Formula	Space group	Theory	Remark	Result	experimental value
SnGeS3	P2_1/c, No. 14	PBEsol	-	atomic volume 23.9 Å³/atom	volume = 24.47 Å³/atom (diffraction)
brucite MDH	-	RPBE	it relaxed far from the starting structure	static dielectric constant ε_0 5.1	static permittivity = 8.9 (brucite)
CsCl-type caesium iodide	Pm-3m, No. 221	SCAN	-	P-wave velocity 2.29 km/s; S-wave velocity V_S 1.33 km/s; θ_D 120 K	longitudinal speed of sound = 2.225 km/s (CsCl type, 286 K, Hill average of single-crystal elastic constants, ultrasonic pulse), transverse speed of sound = 1.276 km/s (CsCl type, 286 K, Hill average of single-crystal elastic constants, ultrasonic pulse), Debye temperature = 126 K (CsCl structure, 298 K, from elastic constants, from room-temperature elastic constants)
EuGa2Se4	Fddd	rVV10	-	formation enthalpy -0.99 eV/atom	-
europous fluoride	Fm-3m, No. 225	AM05	-	c33 115 GPa; c44 28.7 GPa; c66 28.7 GPa	C44 = 29.91 GPa (single crystal)
α-lithium iron(II) phosphate	-	BLYP	-	static dielectric constant ε_0 11.6	-
Rh2TiSn	I4/mmm	HSE06	-	unit-cell edge length a 4.119 Å; length of lattice vector c 7.238 Å	-
Ca3Ga3TaSi2O14	P321	vdW-DF2	-	formation enthalpy -2.88 eV/atom	-
rock-salt columbium carbide	-	optB86b-vdW	-	P-wave velocity 8.70 km/s; S-wave velocity V_S 5.19 km/s; θ_D 760 K	Debye temperature = 637 K (NaCl type, 298 K, diffraction, X-ray Debye-Waller factors)
fluorite-type strontium dichloride	-	PBEsol, Reuss's bound at 300 K, on the crystal relaxed again in that	-	B_0 35 GPa	bulk modulus = 34.3 GPa
K3Nb2AsSe11	Cc, No. 9	r²SCAN	-	unit-cell edge length a 15.090 Å; b lattice parameter 13.164 Å; length of lattice vector c 10.057 Å; lattice angle β 100.24 deg	-
scheelite strontium tungsten oxide	I4_1/a, No. 88	HSE06	-	highest vibrational frequency at Γ including longitudinal-transverse optical splitting 955 1/cm	-
alpha-nickel sulphide	-	PBE0	-	unit-cell edge length a 3.484 Å; length of lattice vector c 5.533 Å	a = 3.42, c = 5.3 Å (β, B8)
lithium hydride	Fm-3m, No. 225	r2SCAN+rVV10	-	energy required to separate the solid into free neutral atoms 2.46 eV/atom	cohesive energy = 467.56 kJ/mol (standard enthalpy of atomisation at 298 K)
D03 Fe3Ga	Fm-3m	LAK	-	formation enthalpy 0.01 eV/atom	-
uranium(III) nitride	Fm-3m, No. 225	PBE	-	net magnetization 0.65 μB per atom	-